Simulation summary

SnP3 [Pmm2]
functional: r2SCAN meta-GGA
volume: 19.4 A^3/atom
lab value: SnP3 (R-3m): volume 20.65 Å³/atom (diffraction)

wurtzite BeO [P63mc], +0.75% biaxial strain in the (11-20) plane
functional: DFT-LDA
calculated E_gap: 7.59 eV
lab value: unstrained BeO (wurtzite, P63mc): band gap 10.6 eV

Y3Mg2CaTe3Se3 [Cm]
functional: DFT (PBEsol)
aggregate compressional wave velocity VP: 4.373 km s⁻¹
isotropic aggregate VS: 2.467 km s⁻¹
θD^el: 279.1 K

ordered Ge0.2Si0.8 [Imm2]
functional: r2SCAN meta-GGA
remark: without LO-TO splitting
ω_max(Γ): 505 cm-1

Th3S3H3IBr2 [Cm]
functional: rVV10
remark: without LO-TO splitting
ω_max(Γ): 1134 cm-1

Rb2HgGeSe4 [I-42m], -0.5% biaxial strain in the (100) plane
functional: PBEsol+D3(BJ)
volume: 26.8 A^3/atom

AuSr2N [R-3m]
functional: PET-MAD-S 1.6 (machine-learned potential)
lowest zone-center optical phonon frequency (negative if imaginary): 48.20 cm-1

NbBaNO2 [P4mm]
functional: HSE06 hybrid DFT
volume: 14.6 A^3/atom

Ag3TiF7 [R3m]
functional: r2SCAN meta-GGA
electron effective mass m*: 0.69 m0

ZnSr2O2Cl2 [I4/mmm]
functional: BLYP
volume: 19.8 A^3/atom

CoHf2 [P-3m1], lattice fixed to that of Hf2Ru
functional: DFT-LDA
DOS near EF (about ±0.2 eV): 1.446 states/eV per atom

Ca4H3F5 [P-43m]
functional: DFT (PBEsol)
volume: 13.2 A^3/atom

Sr2MnSeO6 [I4/m], on the lattice of Sr2MnTeO6
functional: DFT (PBEsol)
net magnetic moment μ: 0.30 μB/atom

Pt3Ti2 [I4/mmm]
functional: DFT (PBEsol)
lowest zone-center optical phonon frequency (negative if imaginary): 68.43 cm-1

Al7Ir [Cmmm]
functional: HISS
DOS near EF (about ±0.2 eV): 0.268 states/eV per atom

W3VCN3 [P-6m2]
functional: DFT (PBEsol)
remark: without LO-TO splitting
ω_max(Γ): 701 cm-1

HgNa2SiS2Se2 [Fmm2]
functional: PET-MAD-S 1.6+D3(BJ) (machine-learned potential)
volume: 25.8 A^3/atom

Co4Ru3Ni [C222]
functional: PBEsol+DMFT
max. long-lived d moment (PM state): 0.686 Bohr magnetons
maximum instantaneous local moment of a d shell: 1.619 Bohr magnetons
quasiparticle mass renormalisation: 1.803

VHf2S2Se3Te [Cm]
functional: r2SCAN+D3(BJ)
formation enthalpy: -1.15 eV/atom

InPtMg [F-43m]
functional: DFT (PBEsol)
DOS near EF (about ±0.4 eV): 0.429 states/eV per atom

AlInSrSe4 [P4/nbm]
functional: PET-MAD-S 1.6 (machine-learned potential)
formation enthalpy: -1.35 eV/atom

wurtzite-stannite Cu2MgSiS4, (010) biaxial strain, ε = -2.4%
functional: sX-LDA
calculated smallest valence-to-conduction band gap at the same k-point: 3.148 eV
lab value: unstrained Cu2MgSiS4 (Pmn21): optical gap 3.2 eV (at an unstated temperature, by diffuse reflectance)

Ga2Ti2La [I4/mmm]
functional: rVV10
remark: doubtful: it includes the strain energy of another functional's geometry
formation enthalpy: -0.33 eV/atom

Ge3Se4O2 [P1]
functional: DD-RSH-CAM
calculated E_gap: 2.61 eV